{"compound": "triclinic silver gold cadmium oxide (Ag3AuCd2O8)", "space_group": "P-1", "method": "HSE06 hybrid DFT", "density ρ [g/cc]": 8.274, "mean nearest-neighbour distance [Å]": 2.043, "a [Å]": 5.913, "unit-cell parameter b [Å]": 5.920, "c [Å]": 6.502, "mean bond length at the Ag site for 4-fold coordination [Å]": 1.987}
{"compound": "cubic V-Al compound V3Al", "space_group": "Fm-3m", "method": "MS-PBEl", "average DOS within approximately ±0.2 eV of the Fermi level [states/eV per atom]": 0.818, "average band velocity magnitude at EF [10⁵ m/s]": 1.513}
{"compound": "V3Rh2Pt", "space_group": "P4/mmm", "system": "(110) surface, 3.8 Å film", "method": "r2SCAN meta-GGA", "average DOS within approximately ±0.2 eV of the Fermi level [states/eV per atom]": 1.251}
{"compound": "lithium nickel silicide (LiNi2Si)", "system": "slab model of the (110) surface, film thickness ~10 Å", "method": "rMS-RPBEl", "workfunction [eV]": 3.92}
{"compound": "rhombohedral ordered Ta0.25Nb0.75W0.75Mo0.25", "space_group": "R3m", "method": "r2SCAN meta-GGA", "a [Å]": 4.556, "c [Å]": 22.40}
{"compound": "monoclinic ordered Hf0.75Zr0.25S1.75Se0.25", "space_group": "Pm", "method": "DD-RSH-CAM", "calculated largest energy gap near the Fermi level [eV]": 1.721, "calculated E_LUMO − E_HOMO [eV]": 1.721}
{"compound": "tetragonal manganese aluminum silicide (MnAlSi)", "space_group": "P4/nmm", "system": "(001) surface plane, 17.1 Å slab", "method": "DFT (PBEsol)", "net magnetization [μB/atom]": 0.56}
{"compound": "tetragonal lanthanum samarium nitride (LaSmN2)", "space_group": "P4/mmm", "method": "r2SCAN+SOC", "net magnetization [μB/atom]": 1.25}
{"compound": "tetragonal cobalt gallium germanide (Co4Ga3Ge)", "space_group": "P4/mmm", "system": "Fe_Co center (8-fold site), 1-in-16 replacement", "method": "r2SCAN meta-GGA", "remark": "doubtful: the average over energy may be far from the value at the Fermi level itself, and can even change the other way", "spin polarization ratio near the Fermi energy [%]": 6.85}
{"compound": "MoPt2Si2Ge", "system": "(010) film, about 9 Å thick (on the ordered crystal's own axes), with Sn for the outermost Si", "method": "HSE12s", "calculated E_gap [eV]": 0.00}
{"compound": "antiperovskite MgCo3C", "expt.": "a = 3.802 Å (powder X-ray diffraction)", "method": "DFT (PBEsol)", "a [Å]": 3.728}
{"compound": "rhombohedral magnesium lead selenide (MgPbSe2)", "space_group": "R3m", "method": "DFT (PBEsol)", "volume [A^3/atom]": 24.3}
{"compound": "orthorhombic Mg-La-Zn-In compound MgLa2Zn4In3", "space_group": "C222", "system": "Ag_In center (4-fold site), 1-in-9 replacement", "method": "optB88-vdW", "average DOS within approximately ±0.4 eV of the Fermi level [states/eV per atom]": 0.484}
{"compound": "trigonal ordered Ba0.5Sr0.5CuSi(11-20)", "space_group": "P-3m1", "system": "6.1 Å slab", "method": "DFT-LDA", "workfunction [eV]": 2.58}
{"compound": "La2AuGe", "space_group": "Fm-3m", "method": "r2SCAN meta-GGA", "average DOS within approximately ±0.2 eV of the Fermi level [states/eV per atom]": 1.220, "average band velocity magnitude at EF [10⁵ m/s]": 2.360}
{"compound": "cubic La-Sc-Al compound LaScAl2", "space_group": "Fm-3m", "system": "Ti_Sc center, 1-in-8 replacement", "method": "r2SCAN meta-GGA", "a [Å]": 7.171, "⟨d⟩ from the doped site to its 8 NNs [Å]": 3.033, "relative change in mean atomic volume [%]": -0.933}
{"compound": "iron cobalt germanide (FeCo4Ge)", "system": "slab model of the (100) surface, roughly 15 angstroms thick, using the ordered phase's crystallographic axes, outermost cobalt atoms replaced by nickel", "method": "DFT (PBEsol)", "average DOS within approximately ±0.2 eV of the Fermi level [states/eV per atom]": 1.087, "spin polarization ratio near the Fermi energy [%]": -52.34, "largest atomic spin magnetic moment [μB]": 2.517}
{"compound": "trigonal Li-Nd-Bi compound Li3NdBi2(11-20)", "space_group": "P-3m1", "system": "4.7 Å slab", "method": "DFT (PBEsol)", "remark": "doubtful", "workfunction [eV]": 3.66}
{"compound": "Sc-Ru-Ag compound Sc3RuAg2", "system": "slab model of the (110) surface, film thickness ~9 Å, plane indexed on the ordered lattice", "method": "HSE12", "calculated E_gap [eV]": 0.00}
{"compound": "Y-Ru-Ag compound Y4Ru2Ag", "system": "slab model of the (0001) surface, film thickness ~8 Å, plane indexed on the ordered lattice", "method": "TASK", "workfunction [eV]": 1.97}
{"compound": "triclinic Ag2CuAsO4", "space_group": "P1", "method": "HISS", "calculated largest energy gap near the Fermi level [eV]": 1.715, "calculated E_LUMO − E_HOMO [eV]": 1.715}
{"compound": "Ag3AsSe4", "space_group": "P-43m", "system": "neutral Ag-on-As antisite, 32-atom cell", "method": "AM05", "average DOS within approximately ±0.4 eV of the Fermi level [states/eV per atom]": 0.534}
{"compound": "C15 TiCo2", "space_group": "Fd-3m", "system": "La substituting for Ti, 1 in 8", "method": "r2SCAN+SOC", "substitutional energy [eV]": 1.89}
{"compound": "triclinic scandium zirconium oxide (Sc4ZrO)", "space_group": "P-1", "method": "r2SCAN meta-GGA", "a [Å]": 5.685, "unit-cell parameter b [Å]": 6.064, "c [Å]": 7.699}
{"compound": "orthorhombic In4NPAs2", "space_group": "Pmm2", "system": "Sb_P center, 1-in-4 replacement", "method": "HSE06 hybrid DFT", "calculated E_LUMO − E_HOMO [eV]": 0.000}
{"compound": "tetragonal dinickel boride (Ni2B)", "space_group": "I4/mcm", "expt.": "volume = 8.82 Å³/atom (diffraction)", "method": "r2SCAN meta-GGA", "volume [A^3/atom]": 8.5}
{"compound": "PuRh3", "space_group": "Pm-3m", "system": "(111) surface, 11.4 Å film", "method": "HSE06 hybrid DFT", "workfunction [eV]": 3.96}
{"compound": "cubic strontium phosphide (Sr2P)", "space_group": "Fd-3m", "system": "(001) surface plane, 12.5 Å slab", "method": "optB88-vdW", "workfunction [eV]": 1.46}
{"compound": "monoclinic dicopper telluride (Cu2Te)", "space_group": "C2/m", "system": "neutral Cu_i center, 24-atom cell, Cu-rich growth conditions", "method": "r2SCAN+D3(BJ)", "E_form [eV]": 0.60}
{"compound": "Ni3Bi2Te2", "space_group": "C2/m", "method": "r2SCAN meta-GGA", "formation energy [eV per atom]": -0.11}
{"compound": "HfVGa", "space_group": "P4/nmm", "system": "(100) surface, 3.7 Å film", "method": "HSE06 hybrid DFT", "calculated E_gap [eV]": 0.00}
{"compound": "tetragonal Y-Sc-Pd compound YScPd2", "space_group": "P4/mmm", "method": "DFT (PBEsol)", "average DOS within approximately ±0.2 eV of the Fermi level [states/eV per atom]": 0.662, "average band velocity magnitude at EF [10⁵ m/s]": 5.647}